Computed values

At the vdW-DF3-opt2 level, A15 AlMo₃ shows a formation energy of -0.2 eV per atom.
Measurements on PbBr2 (Pnma) find a formation enthalpy of -278.7 kJ/mol (standard enthalpy quoted from a thermochemical table). According to r2SCAN-L, orthorhombic PbBr₂ has a formation energy of -1.1 eV per atom.
When SnAu (P63/mmc) is measured, the formation enthalpy is -30.5 kJ/mol (hexagonal, 298 K). According to r²SCAN, δ-SnAu has a formation energy of -0.1 eV per atom.
At the vdW-DF-cx level, orthorhombic FeYO₃ shows a formation energy of -2.6 eV per atom.
At the BLYP level, Ba₂RbP₅O₁₅ (Pc, #7) shows a formation energy of -2.5 eV per atom.
At the r2SCAN+D3 level, K₃B₆O₁₀Cl (R3m, #160) shows a formation energy of -2.6 eV per atom.
When KI (Fm-3m) is measured, the formation enthalpy is -78.3 kcal/mol (NaCl type, 298 K). At the revPBE+D3 level, KI (Fm-3m) shows a formation energy of -1.5 eV per atom.
When PdGd (Cmcm) is measured, the formation enthalpy is -165 kJ/mol (by direct synthesis calorimetry). At the RPBE level, PdGd (Cmcm, #63) shows a formation energy of -0.9 eV per atom.
Experimentally, Pt3Y (Pm-3m) has a formation enthalpy of -347.6 kJ/mol (direct synthesis calorimetry). At the r2SCAN+rVV10, corrected for spin-orbit coupling level, L12 Pt₃Y (Pm3̄m, #221) shows a formation energy of -1.0 eV per atom.
Experiment gives Ni3Sn4 (C2/m) a formation enthalpy of -177.3 kJ/mol. At the HSE06+D3 level, Ni3Sn4 (C2/m) shows a formation energy of -0.4 eV per atom.
Experiment gives Sr(NO3)2 (Pa-3) a formation enthalpy of -988.72 kJ/mol (298.15 K). At the r2SCAN0 level, Sr(NO3)2 (Pa-3) shows a formation energy of -1.1 eV per atom.
Experimentally, SrH2 (Pnma) has a formation enthalpy of -177 kJ/mol (α, PbCl2 type, 298 K). At the PET-MAD (a learned potential that was trained on r2SCAN), at its own relaxed structure and not DFT's level, cotunnite-type SrH₂ (Pnma, #62) shows a formation energy of -0.7 eV per atom.